{"compound": "Au3GaSb2", "space_group": "I4/mmm, #139", "system": "constrained to the Au3InSb2 lattice", "method": "SG4", "computed band gap [eV]": 0.00}
{"compound": "Ba4N2HI", "space_group": "R-3m, #166", "method": "DFT (r2SCAN)", "static permittivity": 56.2}
{"compound": "YHfNb2Ge2", "space_group": "P4mm, #99", "method": "optB86b-vdW", "energy of formation [eV/atom]": -0.63}
{"compound": "BaAu2SiTe4", "space_group": "I222, #23", "method": "DFT-PBEsol", "volume [Å³/atom]": 31.1}
{"compound": "La2ZnNiSb2", "space_group": "P-6m2, #187", "method": "DFT (LDA)", "density of states within about 0.2 eV of the Fermi level [states/eV per atom]": 0.767}
{"compound": "Ni5SiAs", "space_group": "P4/mmm, #123", "system": "constrained to the Ni5GaAs lattice", "method": "DFT (r2SCAN)", "density of states within about 0.2 eV of the Fermi level [states/eV per atom]": 0.587}
{"compound": "Y2Ni2Al", "space_group": "Immm, #71", "method": "hybrid DFT (HSE06)", "volume [Å³/atom]": 18.7}
{"compound": "YTiPdCu", "space_group": "F-43m", "method": "hybrid DFT (HSE06)", "remark": "doubtful: the cell is unstable against strain in DFT", "longitudinal speed of sound in a polycrystal [km/s]": 4.303, "transverse speed of sound in a polycrystal [km/s]": 2.066, "elastic Debye temperature [K]": 259.6}
{"compound": "ZrTaTi2Si4", "space_group": "Pm, #6", "method": "DFT-PBEsol", "energy of formation [eV/atom]": -0.79}
{"compound": "Mn2Co4Al3In3", "space_group": "I4/mmm, #139", "method": "HISS", "net moment [μB/atom]": 1.17}
{"compound": "SrCo2Sn2", "space_group": "I4/mmm, #139", "method": "r2SCAN+rVV10", "density of states within about 0.2 eV of the Fermi level [states/eV per atom]": 0.556}
{"compound": "PdZn7", "space_group": "Fm-3m", "method": "PET-OMAD-S (machine-learned potential)", "volume [Å³/atom]": 13.7}
{"compound": "C4SiGe5", "space_group": "Cm, #8", "method": "DFT-PBEsol", "density of states within about 0.2 eV of the Fermi level [states/eV per atom]": 0.108}
{"compound": "CaMgAgAuGa", "space_group": "C2221", "method": "DFT (r2SCAN)", "volume [Å³/atom]": 21.4}
{"compound": "TiMoN", "space_group": "P4/mmm, #123", "method": "hybrid DFT (HSE06)", "computed band gap [eV]": 0.00}
{"compound": "CaAg2", "space_group": "Imma, #74", "system": "+3% equibiaxial strain in (010), other strain components zero", "method": "MACE-MPA-0 (machine-learned potential)", "remark": "without LO-TO splitting", "top optical phonon [cm-1]": 163}
{"compound": "CoRh3O8", "space_group": "R-3m, #166", "method": "v2-sregTM", "density of states within about 0.4 eV of the Fermi level [states/eV per atom]": 0.808, "spin polarisation near the Fermi level [%]": -19.54, "largest spin moment on one atom [μB]": 0.567}
{"compound": "TaNbCr4", "space_group": "I-4m2, #119", "method": "MS-PBEl", "density of states within about 0.4 eV of the Fermi level [states/eV per atom]": 0.997, "energy of mixing from TaCr2 and NbCr2 in the Fd-3m structure [meV/atom]": -0.254}
{"compound": "KTlAgTaSe4", "space_group": "I222, #23", "system": "constrained to the KTlInTaSe4 lattice", "method": "DFT-PBEsol", "remark": "doubtful", "mean electronic relative permittivity": 7.390, "long-wavelength refractive index (mean over directions)": 2.719}
{"compound": "NbAg2Au", "space_group": "I4/mmm", "method": "DFT (r2SCAN)", "remark": "without LO-TO splitting", "top optical phonon [cm-1]": 199}
{"compound": "MgIrSb", "space_group": "F-43m, #216", "method": "hybrid DFT (HSE06)", "bulk modulus [GPa]": 124}
{"compound": "MgCu5", "space_group": "P-62m, #189", "method": "DFT (r2SCAN)", "resistivity times mean free path, ρλ (along c) [10⁻¹⁶ Ω m²]": 6.671}
{"compound": "ScAgSe2", "space_group": "P2/m", "method": "DFT-PBEsol", "computed smallest direct gap [eV]": 1.144}
{"compound": "RbAu", "space_group": "Fm-3m, #225", "method": "DFT (LDA)", "remark": "without LO-TO splitting", "top optical phonon [cm-1]": 79}
{"compound": "TiSn3S8", "space_group": "P2/m, #10", "method": "r2SCAN+rVV10", "energy of formation [eV/atom]": -0.81}
{"compound": "LiYSe2", "space_group": "R3m, #160", "method": "DFT-PBEsol", "lowest optical phonon at the zone centre (negative if imaginary) [cm⁻¹]": 112.5}
{"compound": "alpha-TeO2", "space_group": "P4_12_12, #92", "system": "uniaxial [100] strain of +1.2%", "method": "DFT (r2SCAN)", "static permittivity": 21.3, "measured": "unstrained TeO2 (P41212): static permittivity 23.4 (single crystal, 298 K)"}
{"compound": "Ti3Au", "space_group": "I4/mmm", "system": "on the lattice of Ti3Cu", "method": "hybrid DFT (HSE06)", "remark": "doubtful", "mean Fermi velocity [10⁵ m/s]": 2.590}
{"compound": "V2W", "space_group": "P-3m1", "method": "PET-MAD-S 1.6 (machine-learned potential)", "shear modulus (Hill average) [GPa]": 59.51, "Young's modulus (Hill average) [GPa]": 160.6, "elastic constant C11 [GPa]": 245.4, "elastic constant C12 [GPa]": 135.6, "elastic constant C13 [GPa]": 143.3, "elastic constant C33 [GPa]": 261.1}
{"compound": "Ti2MoZn3", "space_group": "P4/mmm, #123", "method": "DFT-PBEsol", "energy of formation [eV/atom]": -0.11}
{"compound": "MnCoRhSn", "space_group": "Pmmm, #47", "method": "DFT-PBEsol", "volume [Å³/atom]": 14.1}
{"compound": "CaGe2O5", "space_group": "P-1, #2", "system": "(100) biaxial strain, ε = +1%", "method": "rigid-ion Morse (force field)", "volume [Å³/atom]": 12.0, "measured": "unstrained CaGe2O5 (P-1): volume 11.35 Å³/atom (diffraction)"}